{"formula": "Pd4Ni5", "sg": "I4/mmm, #139", "xc": "PET-OMat-S (machine-learned potential)", "volume [Å³ per atom]": 13}
{"formula": "Sr3Si2As4", "sg": "C2/c, #15", "case": "(001) slab, 12.4 Å film", "xc": "PBEsol", "surface energy [J/m²]": 0.5}
{"formula": "MgCd3S4", "sg": "P-4m2, #115", "case": "Se_S (next to 2 Cd and 2 Mg), 1 in 16", "xc": "DD-RSH-CAM", "calculated widest gap near the Fermi level [eV]": 2.968, "calculated gap between filled and empty levels [eV]": 2.968}
{"formula": "HfTiAg2", "sg": "P4mm, #99", "xc": "PBEsol+DMFT", "largest lasting moment of a d shell in the paramagnet [μB]": 0.109, "largest instantaneous moment of a d shell [μB]": 1.666, "mass enhancement of the quasiparticles": 1.099}
{"formula": "MgCdSe2", "sg": "P-4m2, #115", "case": "Bi_Se, 1 in 16", "xc": "BLYP", "net spin moment of the cell [μB]": 0.996, "largest spin moment on one atom [μB]": 0.265}
{"formula": "La2Pd4InAl", "sg": "P-3m1, #164", "xc": "PET-OMat-S (machine-learned potential)", "lowest optical phonon at the zone centre (negative if imaginary) [cm⁻¹]": 52.34}
{"formula": "Ti2Ga3", "sg": "P4/m, #83", "case": "(110) slab, 8.8 Å film", "xc": "BEEF-vdW", "work function [eV]": 3.9}
{"formula": "Fe2Pt3Ni", "sg": "P4/mmm, #123", "case": "(101) slab, 10.4 Å film", "xc": "HISS", "remark": "doubtful: it includes the strain energy of another functional's geometry", "surface energy [J/m²]": 1.7}
{"formula": "Al3NP2", "sg": "Imm2, #44", "xc": "HSE06", "calculated widest gap near the Fermi level [eV]": 1.017, "calculated gap between filled and empty levels [eV]": 1.017}
{"formula": "TiVO4", "sg": "C222_1, #20", "xc": "PBEsol", "remark": "without LO-TO splitting", "top optical phonon [cm⁻¹]": 801}
{"formula": "BaHfP2O8", "sg": "C2/m, #12", "case": "As_O (site 3 of 3), 1 in 32", "xc": "HSE06", "calculated widest gap near the Fermi level [eV]": 2.427, "calculated gap between filled and empty levels [eV]": 1.986, "net spin moment of the cell [μB]": 1, "largest spin moment on one atom [μB]": 0.355}
{"formula": "Cu3Au-type Ni3Sn", "case": "Ir_Ni, 4.17% Ir", "xc": "r2SCAN", "density of states within about 0.4 eV of the Fermi level [states/eV per atom]": 0.803}
{"formula": "VWB4", "sg": "Pmmm", "xc": "r2SCAN", "volume [Å³ per atom]": 8}
{"formula": "delafossite copper(I) gallium oxide", "sg": "R-3m, #166", "case": "Re_Ga, 14.3% Re", "xc": "PBEsol", "remark": "doubtful", "net spin moment of the cell [μB]": 2.075}
{"formula": "BeTe (beryllium telluride)", "sg": "R-3m, #166", "case": "As_Te, 1 in 26", "xc": "r2SCAN+D3(BJ)", "lattice constant a [Å]": 3.916, "lattice constant c [Å]": 20.84, "mean distance from the doped site to its 4 nearest neighbours [Å]": 2.223, "change in volume per atom [%]": -1.302}
{"formula": "Zr3Au", "sg": "P4/mmm, #123", "xc": "r2SCAN", "density of states within about 0.4 eV of the Fermi level [states/eV per atom]": 0.791}
{"formula": "RuCoGaGe", "sg": "F-43m, #216", "case": "Sn_Ga, 1 in 8", "xc": "HSE06", "density of states within about 0.4 eV of the Fermi level [states/eV per atom]": 0.395}
{"formula": "LiTaCoGa", "sg": "F-43m", "case": "(110) surface, 10.3 Å film", "xc": "r2SCAN", "surface energy [J/m²]": 2.2}
{"formula": "Sr3RhN3", "sg": "P6_3/m, #176", "xc": "vdW-DF-cx", "density of states within about 0.4 eV of the Fermi level [states/eV per atom]": 0.625}
{"formula": "ZrSe2", "sg": "P63mc", "case": "sheet, 3 layers", "xc": "r2SCAN+rVV10", "remark": "doubtful", "electron affinity [eV]": 5.3, "measured": "ZrSe2 (P-3m1): electron affinity = 5.02 eV ((001) face, photoemission threshold minus known band gap)"}
{"formula": "Hf2ZrTi7Zn10", "sg": "I4mm, #107", "xc": "PBEsol", "bulk modulus [GPa]": 126}
{"formula": "LuH2O2Cl", "sg": "P2_1/m, #11", "case": "V_Cl⁰, 24-atom cell", "xc": "HSE06", "mean outward shift of the defect site's first shell of neighbours [Å]": 0.010, "largest shift of a host atom [Å]": 0.055}
{"formula": "UOSe", "sg": "P4/nmm", "case": "neutral U vacancy, 24-atom cell", "xc": "PBEsol", "net spin moment of the cell [μB]": 9.959, "largest spin moment on one atom [μB]": 1.255}
{"formula": "DyTiGe", "case": "(001)-oriented film, about 8 Å thick, with Lu for the outermost Dy", "xc": "HSE06", "work function [eV]": 3.1}